DFT results

Task: estimate the DFT-PBEsol result for hafnium germanate (space group No. 141).
Answer: elastic constant C$_{33}$ 457.2 GPa, elastic constant C$_{44}$ 90.34 GPa, polycrystalline Poisson's ratio ν (Hill average) 0.315, polycrystalline P-wave velocity 6.646 km s⁻¹, transverse acoustic velocity v$_{T}$ in polycrystalline form 3.453 km s⁻¹ and Debye temperature derived from elastic moduli 508.2 K

Q: What does DFT-PBEsol give for ZrWN (space group P31m)?
A: The elastic constant C$_{33}$ is 450.2 GPa, the elastic constant C$_{44}$ is 150.1 GPa, the polycrystalline Poisson's ratio ν (Hill average) is 0.269, the polycrystalline P-wave velocity is 6.240 km s⁻¹, the transverse acoustic velocity v$_{T}$ in polycrystalline form is 3.507 km s⁻¹ and the Debye temperature derived from elastic moduli is 488.2 K.

Task: estimate the DFT-PBEsol result for lead telluride (PbTe$_{2}$) (space group No. 140).
Answer: elastic constant C$_{33}$ 54.13 GPa, elastic constant C$_{44}$ 23.47 GPa, polycrystalline Poisson's ratio ν (Hill average) 0.331, polycrystalline P-wave velocity 2.911 km s⁻¹, transverse acoustic velocity v$_{T}$ in polycrystalline form 1.463 km s⁻¹ and Debye temperature derived from elastic moduli 153.8 K

Q: What does rVV10 give for Sn$_{3}$S$_{3}$Se$_{2}$Te (space group No. 156)?
A: The elastic constant C$_{33}$ is 32.44 GPa, the elastic constant C$_{44}$ is 8.16 GPa and the polycrystalline Poisson's ratio ν (Hill average) is 0.309.

Task: estimate the rVV10 result for HfMoSe3Te (space group #156).
Answer: elastic constant C$_{33}$ 51.55 GPa, elastic constant C$_{44}$ 7.51 GPa and polycrystalline Poisson's ratio ν (Hill average) 0.345

Q: What does DFT-PBEsol give for CaNiAsN (space group No. 129)?
A: The elastic constant C$_{33}$ is 232.3 GPa, the elastic constant C$_{44}$ is 66.50 GPa, the polycrystalline Poisson's ratio ν (Hill average) is 0.300, the polycrystalline P-wave velocity is 5.796 km s⁻¹, the transverse acoustic velocity v$_{T}$ in polycrystalline form is 3.098 km s⁻¹ and the Debye temperature derived from elastic moduli is 422.3 K.

Task: estimate the DFT-PBEsol result for the Zn-Ir-Sn compound ZnIr$_{2}$Sn$_{2}$ (space group No. 164).
Answer: elastic constant C$_{33}$ 273.2 GPa, elastic constant C$_{44}$ 64.28 GPa, intraband plasma frequency ω$_{p}$ (isotropic average) 5.401 eV, intraband plasma frequency ω$_{p}$ (E ∥ ab) 5.956 eV, free-carrier plasma energy in the c direction 4.069 eV and ρ$_{0λ}$ averaged over transport directions 12.01 10⁻¹⁶ Ω m²

Task: estimate the DFT-PBEsol result for the Sc-Cu-Al compound ScCu$_{2}$Al$_{3}$ (space group No. 191).
Answer: elastic constant C$_{33}$ 237.4 GPa, elastic constant C$_{44}$ 82.74 GPa, polycrystalline Poisson's ratio ν (Hill average) 0.213, polycrystalline P-wave velocity 6.869 km s⁻¹, transverse acoustic velocity v$_{T}$ in polycrystalline form 4.149 km s⁻¹ and Debye temperature derived from elastic moduli 548.4 K

Task: estimate the DFT-PBEsol result for the Sr-Ca-Ag compound Sr$_{2}$CaAg$_{3}$ (space group No. 123).
Answer: elastic constant C$_{33}$ 50.47 GPa, elastic constant C$_{44}$ 17.81 GPa, intraband plasma frequency ω$_{p}$ (isotropic average) 5.197 eV, intraband plasma frequency ω$_{p}$ (E ∥ ab) 5.305 eV, free-carrier plasma energy in the c direction 4.975 eV and ρ$_{0λ}$ averaged over transport directions 11.44 10⁻¹⁶ Ω m²

Q: What does DFT-PBEsol give for yttrium copper silicide (YCuSi) (space group No. 189)?
A: The elastic constant C$_{33}$ is 198.4 GPa, the elastic constant C$_{44}$ is 89.79 GPa, the polycrystalline Poisson's ratio ν (Hill average) is 0.251, the polycrystalline P-wave velocity is 5.743 km s⁻¹, the transverse acoustic velocity v$_{T}$ in polycrystalline form is 3.313 km s⁻¹ and the Debye temperature derived from elastic moduli is 422.6 K.

Q: What does DFT-PBEsol give for LaNiGe$_{2}$Sn (space group No. 107)?
A: The elastic constant C$_{33}$ is 146.7 GPa, the elastic constant C$_{44}$ is 35.05 GPa, the polycrystalline Poisson's ratio ν (Hill average) is 0.324, the polycrystalline P-wave velocity is 4.314 km s⁻¹, the transverse acoustic velocity v$_{T}$ in polycrystalline form is 2.201 km s⁻¹ and the Debye temperature derived from elastic moduli is 270.3 K.

Task: estimate the DFT (LDA) result for Cs$_{2}$AsF$_{5}$ (space group No. 107).
Answer: elastic constant C$_{33}$ 35.09 GPa, elastic constant C$_{44}$ 8.26 GPa, polycrystalline Poisson's ratio ν (Hill average) 0.343, polycrystalline P-wave velocity 2.724 km s⁻¹, transverse acoustic velocity v$_{T}$ in polycrystalline form 1.333 km s⁻¹ and Debye temperature derived from elastic moduli 163.2 K

Q: What does hybrid DFT (HSE06) give for the Hf-Ti-Li compound HfTiLi (space group No. 129)?
A: The elastic constant C$_{33}$ is 40.03 GPa, the elastic constant C$_{44}$ is 24.60 GPa, the polycrystalline Poisson's ratio ν (Hill average) is 0.226, the polycrystalline P-wave velocity is 3.624 km s⁻¹, the transverse acoustic velocity v$_{T}$ in polycrystalline form is 2.156 km s⁻¹ and the Debye temperature derived from elastic moduli is 260.0 K.

Q: What does DFT-PBEsol give for Hf2TiSiC4 (space group P3m1)?
A: The elastic constant C$_{33}$ is 244.1 GPa, the elastic constant C$_{44}$ is 34.16 GPa, the polycrystalline Poisson's ratio ν (Hill average) is 0.369, the polycrystalline P-wave velocity is 5.602 km s⁻¹, the transverse acoustic velocity v$_{T}$ in polycrystalline form is 2.551 km s⁻¹ and the Debye temperature derived from elastic moduli is 358.7 K.

Q: What does DFT-PBEsol give for strontium magnesium zinc silicide (SrMgZn$_{2}$Si$_{2}$) (space group No. 164)?
A: The elastic constant C$_{33}$ is 57.11 GPa, the elastic constant C$_{44}$ is 35.49 GPa, the intraband plasma frequency ω$_{p}$ (isotropic average) is 3.147 eV, the intraband plasma frequency ω$_{p}$ (E ∥ ab) is 3.365 eV, the free-carrier plasma energy in the c direction is 2.658 eV and the ρ$_{0λ}$ averaged over transport directions is 30.33 10⁻¹⁶ Ω m².

Q: What does DFT-PBEsol give for TiNb4CN4 (space group P3m1)?
A: The elastic constant C$_{33}$ is 799.8 GPa, the elastic constant C$_{44}$ is 152.6 GPa, the polycrystalline Poisson's ratio ν (Hill average) is 0.250, the polycrystalline P-wave velocity is 8.556 km s⁻¹, the transverse acoustic velocity v$_{T}$ in polycrystalline form is 4.938 km s⁻¹ and the Debye temperature derived from elastic moduli is 744.0 K.
Experiment gives TiNb4CN4 (alloy, Fm-3m) a Poisson's ratio of 0.24 (sound velocity).